Simulation summary

Ba2HfO6Zr in P4/mmm, No. 123
functional: r2SCAN
bulk elastic modulus: 167 GPa

H3Ru in R-3c, No. 167, at 12 GPa
functional: PBE
DOS near E_F (about ±0.2 eV): 0.218 states/eV per atom
maximum site-projected spin moment: 0.000 μB

CuF4Ni in Cmmm, No. 65, uniaxial strain ε = -3% along [100]
functional: PET-OMat-S (machine-learned potential)
remark: doubtful: it relaxed to a cell whose proportions differ from the given one's by over 8%
volume per atom: 11.4 A^3/atom

magnesium sulfide in P6_3mc, No. 186
functional: r2SCAN
remark: without LO-TO splitting
highest optical phonon frequency at Γ: 404 cm⁻¹
observed: MgS (Fm-3m): highest zone-centre phonon 240 cm⁻¹ (infrared spectroscopy)

H8HfTiV4 in I-4, No. 82
functional: PBE
calculated E_g: 0.00 eV

Ba2CuS3 in P-6, No. 174, constrained to the Ba2CuSe3 lattice
functional: PW91
net magnetic moment μ: 0.16 μ_B/atom

silver
functional: r2SCAN
DOS near E_F (about ±0.2 eV): 0.258 states/eV per atom
mean carrier speed at the Fermi energy: 14.71 10⁵ m/s
isotropically averaged Drude plasma energy: 9.319 eV
mean ρ_0 × λ over crystal directions: 8.517 10⁻¹⁶ Ω m²
observed: plasma energy 9.2 eV (Drude plasma energy)

C4TaTi3 in P-43m, No. 215
functional: GFN1-xTB (tight binding)
Hill-averaged shear modulus G_H: 31.02 GPa
VRH Young's modulus: 88.18 GPa
C11: 234.0 GPa
C12: 162.7 GPa
C44: 28.27 GPa